Calculated properties

[HSE06] trigonal Na2ThAs2 (P-3m1, #164): calculated lowest direct bandgap = 2.090 eV
[PBEsol] monoclinic VRh (P2/m, #10): mean atomic volume = 13.3 Å^3/atom; vs experiment: VRh (P4/mmm): volume = 13.58 Å³/atom (diffraction)
[HSE06] monoclinic Nb2W6Mo3(1 1 0) surface (C2/m, #12), 4.4 Å film: electronic DOS in a window of about ±0.2 eV centered on the Fermi energy = 0.680 states/eV per atom
[LDA] Ti2Si3 (Fmmm), Zr substituting for Ti (11-fold site), 1 in 12 (remark: doubtful: it includes the strain energy of another functional's geometry): ΔE_sub = -0.45 eV
[PET-OMAD-S (machine-learned potential)] cubic IrGe2 (Fm-3m, #225): formation energy from the elements = -0.25 eV/atom
[r2SCAN] trigonal Mg3FeAl9Si5 (P31m, #157), As replacing Si (site 2 of 2), 1 in 15: electronic DOS in a window of about ±0.4 eV centered on the Fermi energy = 0.219 states/eV per atom
[rVV10] monoclinic ScSb5Se3Te6 (Cm, #8): hole effective mass (harmonic mean over directions) = 0.233 mₑ
[r2SCAN] trigonal AgCu2 (P-3m1, #164): electronic DOS in a window of about ±0.4 eV centered on the Fermi energy = 0.285 states/eV per atom
[SCAN] orthorhombic RaAg2SnS4(0 1 0) surface (I222, #23), 14.5 Å film: E_vac − E_VBM = 5.64 eV
[r2SCAN+rVV10] tetragonal Nb2PtNi (I4/mmm, #139), neutral Nb vacancy, 36-atom cell, from the pure elements: defect formation enthalpy ΔHf = 2.28 eV
[HSE06] monoclinic ordered Ga0.875Al0.125As (Cm, #8), neutral As vacancy (site 8 of 8), 48-atom cell, from the pure elements (remark: doubtful: it includes the strain energy of another functional's geometry): defect formation enthalpy ΔHf = 3.85 eV
[rVV10] rhombohedral GeTiTe3 (R-3, #148), isolated sheet, 1 layer: net magnetic moment μ = 0.07 Bohr magnetons per atom
[HSE06] rhombohedral ordered Mg0.25Cd0.25Zn0.5Te(11-20) surface (R3m, #160), 11.0 Å film: calculated energy band gap = 2.51 eV
[r2SCAN] rhombohedral V2CrGaO6 (R3, #146), neutral vanadium vacancy (site 2 of 2), 40-atom cell: average outward movement of the atoms coordinating the defect site = 0.182 Å, maximum atomic displacement in the host lattice = 0.205 Å
[MACE-MPA-0 (machine-learned potential)] monoclinic ordered In0.6Al0.1Ga0.3P0.4As0.6 (Pm, #6): mean atomic volume = 26.1 Å^3/atom
[rVV10] monoclinic FeNb2S6 (C2/m, #12), isolated sheet, 1 layer: formation energy from the elements = -0.83 eV/atom